{"formula": "Ga₂AlPTe₃", "sg": "Cm", "xc": "PBEsol", "enthalpy of formation [eV/atom]": -0.31}
{"formula": "V₂PdCu", "sg": "P4/mmm", "xc": "LDA", "D(E) averaged from about 0.2 eV below to about 0.2 eV above EF [states/eV per atom]": 0.967, "Fermi velocity averaged over the Fermi surface [10⁵ m/s]": 3.186, "G_VRH [GPa]": 81.68, "E_Hill [GPa]": 218.9, "single-crystal elastic constant C11 [GPa]": 271.9, "single-crystal elastic constant C12 [GPa]": 231.9}
{"formula": "Na₂Fe₂OSe₂", "sg": "I4/mmm", "case": "spins parallel", "xc": "LDA", "largest on-site spin moment [μB]": 2.260, "measured": "Na2Fe2OSe2 (I4/mmm): ordered moment 3 μB (powder, for Fe, 57Fe Mössbauer hyperfine field extrapolated to 0 K)"}
{"formula": "Bi₂STe₂", "sg": "Cm", "xc": "r2SCAN+D3(BJ)", "mean atomic volume [Å^3/atom]": 31.6, "measured": "Bi2STe2 (R-3m): volume 32.48 Å³/atom (diffraction)"}
{"formula": "LiAgGeN₂", "sg": "P-4m2", "xc": "PBEsol", "D(E) averaged from about 0.2 eV below to about 0.2 eV above EF [states/eV per atom]": 0.155, "G_VRH [GPa]": 57.27, "E_Hill [GPa]": 147.1, "single-crystal elastic constant C11 [GPa]": 222.1, "single-crystal elastic constant C12 [GPa]": 82.26, "single-crystal elastic constant C13 [GPa]": 70.10}
{"formula": "SnGeSi₁₀", "sg": "P3m1", "xc": "GFN1-xTB (tight binding)", "bulk modulus B [GPa]": 79}
{"formula": "CO₂-III", "case": "-1.2% uniaxial strain along [100]", "xc": "rev-vdW-DF2", "electron effective mass [m_0]": 0.73}
{"formula": "Mg₃HfTi₂Ag₆", "sg": "Cmmm", "case": "-1% uniaxial strain along [100]", "xc": "PBEsol", "D(E) averaged from about 0.4 eV below to about 0.4 eV above EF [states/eV per atom]": 0.726, "spin polarization near EF [%]": 3.69, "largest on-site spin moment [μB]": 0.713, "E_strained − E_unstrained [meV per atom]": 0.444, "axial stress under uniaxial loading (tensile positive) [GPa]": -0.623}
{"formula": "NaSrHfNbO₆", "sg": "F-43m", "case": "+2% biaxial strain in the (001) plane", "xc": "r²SCAN", "mean atomic volume [Å^3/atom]": 13.5}
{"formula": "WAl₈", "sg": "I4/mmm", "case": "-1% biaxial strain in the (001) plane", "xc": "r²SCAN", "lattice parameter along the a axis [Å]": 8.606, "c-axis lattice parameter [Å]": 3.751, "volumetric mass density [g/cm^3]": 4.778, "⟨dNN⟩ [Å]": 2.725, "minimum first-shell coordination distance d_min of W [Å]": 2.721, "distance from tungsten to the furthest atom in its first coordination sphere [Å]": 2.807}
{"formula": "L12 Pt₃Sn", "sg": "Pm-3m", "case": "+2% uniaxial strain along [111]", "xc": "vdW-DF-cx", "mean atomic volume [Å^3/atom]": 16.5, "measured": "unstrained Pt3Sn (Pm-3m): volume 16.00 Å³/atom (diffraction)"}
{"formula": "C₂₈H₃₀O₂S₂", "sg": "P-1", "xc": "r2SCAN+D3(BJ)", "mean atomic volume [Å^3/atom]": 9.3, "measured": "volume 9.95 Å³/atom (293 K, diffraction)"}
{"formula": "Mo4GaTe4Se4", "sg": "F-43m", "xc": "PBEsol", "remark": "doubtful: the smearing may have much effect on the result", "spin polarization near EF [%]": -5.57, "largest on-site spin moment [μB]": 0.140}
{"formula": "NiAgSn₂", "sg": "P2₁/m", "xc": "optPBE-vdW", "D(E) averaged from about 0.2 eV below to about 0.2 eV above EF [states/eV per atom]": 0.377}
{"formula": "ordered Cs₀.₅K₁.₅S", "sg": "I-42d", "xc": "MACE-MPA-0 (machine-learned potential)", "G_VRH [GPa]": 7.98, "E_Hill [GPa]": 20.58, "highest Gamma-point phonon wavenumber of the calculated cell [cm⁻¹]": 176.6, "total energy with respect to the P-4m2-ordered phase [meV per atom]": -3.641, "Poisson's ratio (Hill)": 0.289, "polycrystalline longitudinal elastic wave velocity vl [km s⁻¹]": 3.430}
{"formula": "PuSb", "sg": "Fm-3m", "xc": "LDA (VWN)", "D(E) averaged from about 0.2 eV below to about 0.2 eV above EF [states/eV per atom]": 4.694, "Fermi velocity averaged over the Fermi surface [10⁵ m/s]": 0.607, "spin polarization near EF [%]": 97.41, "largest on-site spin moment [μB]": 4.825, "measured": "ordered moment 0.75 μB (single crystal, for Pu, neutron diffraction)"}
{"formula": "C8H6Se2", "sg": "P21/c", "case": "at 6 GPa", "xc": "r2SCAN+D3(BJ)", "lowest zone-center optical phonon frequency (negative if imaginary) [cm⁻¹]": 59.17}
{"formula": "ordered Sr₂InZn₃Sn₁.₅Ge₂.₅", "sg": "Fmm2", "xc": "r2SCAN+rVV10", "mean atomic volume [Å^3/atom]": 22.8}
{"formula": "C₁₈H₄I₄N₄S₄", "sg": "P-1", "case": "at 4 GPa", "xc": "r2SCAN+rVV10", "lattice parameter along the a axis [Å]": 6.296, "lattice parameter b [Å]": 7.367, "c-axis lattice parameter [Å]": 10.33, "volumetric mass density [g/cm^3]": 3.369, "⟨dNN⟩ [Å]": 1.410, "minimum first-shell coordination distance d_min of N [Å]": 1.300}
{"formula": "La₂FeNiO₆", "sg": "R-3", "xc": "PBEsol", "remark": "doubtful: the cells may be in different spin or electronic states, so their differences needn't come from the stated change", "net spin moment [μB/atom]": 0.40}
{"formula": "Cs2CaMgAg2S4", "sg": "C222", "xc": "PBEsol", "electron effective mass [m_0]": 0.54}
{"formula": "La₃AuN₃", "sg": "P4/mmm", "case": "+1.5% uniaxial strain along [100]", "xc": "HSE03+SOC", "D(E) averaged from about 0.2 eV below to about 0.2 eV above EF [states/eV per atom]": 0.233, "E_strained − E_unstrained [meV per atom]": 2.069, "axial stress under uniaxial loading (tensile positive) [GPa]": 2.434}
{"formula": "Ba₆SnO₈", "sg": "Fm-3m", "case": "-1.5% biaxial strain in the (001) plane", "xc": "HSE06", "remark": "doubtful: two programs disagree under PBEsol", "E_strained − E_unstrained [meV per atom]": 4.804}
{"formula": "Bi2RuTiO6", "sg": "R-3m", "xc": "MACE-MPA-0+D3(BJ) (machine-learned potential)", "mean atomic volume [Å^3/atom]": 12.8}